First-principles data

Compound & Space group & Case & Theory & Remark & Result & measured \\
\hline
BSb & F-43m & - & GGA-PBEsol & without LO-TO splitting & highest phonon wavenumber at q = 0 (without LO–TO splitting) 597 cm⁻¹ & - \\
KLuS2 & R-3m & - & GGA-PBEsol & - & calculated minimum direct band gap 2.970 eV & - \\
CdZn3S4 & #215 & - & Stillinger-Weber (force field) & - & volume 21.1 A^3/atom & - \\
GaBP2 & P3m1 & +3.6% biaxial strain in the (0001) plane & PET-OMat-S (machine-learned potential) & - & volume 17.0 A^3/atom & - \\
potassium chloride (KCl) & - & - & HSE06@PBE & - & calculated minimum direct band gap 6.548 eV & band gap = 8.5 eV (rock-salt, approximate) \\
Cd2STe & P3m1 & - & GGA-PBEsol & - & K0 48 GPa & - \\
D022 tantalum trialuminide & - & - & r²SCAN & - & DOS within ~0.2 eV of EF 0.134 states/eV per atom & - \\
rock-salt barium selenide & #225 & under biaxial strain of -1% in the (001) plane & PET-MAD-S 1.6 (machine-learned potential) & - & volume 35.9 A^3/atom & unstrained BaSe (Fm-3m): volume = 35.94 Å³/atom (diffraction) \\
cubic magnesium germanide & - & pressurized to 1.5 GPa & HSE & - & calculated bandgap 0.52 eV & Mg2Ge (Fm-3m) at ambient pressure: band gap = 0.57 eV (optical indirect gap) \\
BAl2P2As & I-4m2 & - & GGA-PBEsol & - & second-order elastic constant C13 68.40 GPa; second-order elastic constant C33 183.8 GPa; second-order elastic constant C44 60.06 GPa; νH 0.269; empirically estimated Vickers hardness 8.042 GPa; aggregate compressional wave velocity VP 7.366 km/s & - \\
TaNb & Pm-3m & - & GGA-PBEsol & - & elastic Debye temperature θD 258.0 K & TaNb (alloy, Im-3m): Debye temperature = 239 K (calorimetric, T³ term of normal-state heat capacity) \\
hcp Mg & P63/mmc & - & GGA-PBEsol & - & lattice constant a 3.178 Å; length of lattice vector c 5.146 Å; density 1.793 g/cm³; average distance from each atom to its closest neighbor 3.160 Å; average nearest-neighbor distance around Mg (CN = 12) 3.169 Å & a = 3.209, c = 5.21 Å (298 K), density = 1.741 g/cm³ (printed as specific gravity) \\
CaSr2Bi2 & P-3m1 & - & GGA-PBEsol & - & polycrystalline shear modulus in the Voigt-Reuss-Hill approximation 13.01 GPa; isotropic Young's modulus in the Voigt–Reuss–Hill (VRH) scheme 34.16 GPa; second-order elastic constant C11 48.47 GPa; second-order elastic constant C12 26.77 GPa; second-order elastic constant C13 20.35 GPa & - \\
WSi & #221 & - & GGA-PBEsol & - & volume 13.9 A^3/atom & - \\
TiMoSi & I41md & - & PET-OMat-S (machine-learned potential) & without LO-TO splitting & highest phonon wavenumber at q = 0 (without LO–TO splitting) 394 cm⁻¹ & - \\
wurtzite beryllium telluride & - & - & PET-OMAD-S (machine-learned potential) & without LO-TO splitting & highest phonon wavenumber at q = 0 (without LO–TO splitting) 512 cm⁻¹ & BeTe (F-43m): highest zone-centre phonon = 461 cm⁻¹ (film, Raman scattering) \\